First-principles data

## hcp Mn
r²SCAN results
volume: 10.4 Å³/atom
experiment: Mn (I-43m): volume = 12.20 Å³/atom (diffraction)

## Hf₂TiCN₂ in Imm2, orthorhombic
PET-OMAD-S (machine-learned potential) results
volume: 11.0 Å³/atom

## Mo3P in I-42m, -3.6% biaxial strain in the (001) plane
GGA-PBEsol results
volume: 13.7 Å³/atom
experiment: unstrained Mo3P (I-42m): volume = 14.46 Å³/atom (173 K, diffraction)

## cubic pyrochlore Cd₂Nb₂O₇
MACE-MPA-0 (machine-learned potential) results
volume: 13.4 Å³/atom
experiment: volume = 12.67 Å³/atom (diffraction)